Simulation summary

LiIn<sub>3</sub>P<sub>2</sub>Te<sub>2</sub> (P-4m2, No. 115) by SevenNet-l3i5 (machine-learned potential) → volume 30.0 Å³/atom
NbRu<sub>2</sub>Al (P4/mmm, No. 123), (100) biaxial strain, ε = -1.5% by GGA-PBEsol → volume 14.1 Å³/atom [observed: unstrained NbRu2Al (Fm-3m): volume 14.43 Å³/atom (diffraction)]
beta-mercury sulfide (F-43m, No. 216) by AM05 → volume 26.0 Å³/atom [observed: volume 25.05 Å³/atom (diffraction)]
AgIn<sub>3</sub>P<sub>2</sub>Se<sub>2</sub> (P-4m2, No. 115) by MACE-MPA-0 (machine-learned potential) → volume 27.8 Å³/atom
GaBN<sub>2</sub> (P-6m2, No. 187) by PET-MAD-S 1.6+D3(BJ) (machine-learned potential) → volume 12.8 Å³/atom
Y<sub>4</sub>Pd<sub>2</sub>ZnGa (R-3m, No. 166) by GGA-PBEsol → volume 21.4 Å³/atom
CuSnBi (R-3m) by SevenNet-l3i5 (machine-learned potential) → volume 25.0 Å³/atom
TiVCN (R3m, No. 160) by r²SCAN → volume 9.3 Å³/atom
MgO (Fm-3m) by optB88-vdW → volume 9.7 Å³/atom [observed: volume 9.35 Å³/atom (300 K, diffraction)]
platinum trifluoride (P321, No. 150) by GGA-PBEsol → volume 15.7 Å³/atom
rhombohedral KO<sub>3</sub>I by PET-OMAD-S (machine-learned potential) → volume 16.9 Å³/atom [observed: KO3I (P1): volume 17.76 Å³/atom (diffraction)]
ordered Cd<sub>0.75</sub>Zn<sub>0.25</sub>S (R-3m, No. 166) by MACE-MPA-0 (machine-learned potential) → volume 19.8 Å³/atom
stannite copper zinc germanium selenide (I-42m, No. 121) by CAM-B3LYP → volume 22.3 Å³/atom [observed: volume 21.73 Å³/atom (diffraction)]
TaMnNi5Rh (Pmmm) by r²SCAN → volume 12.1 Å³/atom
Ca<sub>2</sub>Pt<sub>2</sub>Al (Immm, No. 71), uniaxial strain ∥ [001]: +0.75% by GGA-PBEsol → volume 21.0 Å³/atom
RbBr3 (R-3m) by HSE → volume 53.4 Å³/atom
InBi<sub>4</sub>Se<sub>7</sub> (P-3m1, No. 164), (0001) biaxial strain, ε = -2% by r2SCAN+D3(BJ) → volume 27.8 Å³/atom
Ta9Ir (C2/m), -1% uniaxial strain along [010] by SevenNet-l3i5 (machine-learned potential) → volume 17.9 Å³/atom
In<sub>2</sub>VCl<sub>5</sub>Br (I4mm, No. 107) by PET-OMat-S (machine-learned potential) → volume 29.2 Å³/atom
NaAc<sub>2</sub>OsSe<sub>6</sub> (Fm-3m, No. 225) by SevenNet-0 (machine-learned potential) → volume 26.2 Å³/atom
HfMo2N2 (Immm) by vdW-DF3-opt1 → volume 11.8 Å³/atom
Ag5SbO4S (P4/nmm) by r²SCAN → volume 17.0 Å³/atom
PbCd<sub>2</sub>STe<sub>2</sub> (Imm2, No. 44), (001) biaxial strain, ε = +1.5% by GGA-PBEsol → volume 34.5 Å³/atom
beta-copper pyroarsenate, uniaxial strain ∥ [001]: +0.8% by GGA-PBEsol → volume 12.5 Å³/atom [observed: unstrained Cu2As2O7 (C2/c): volume 12.40 Å³/atom (293 K, diffraction)]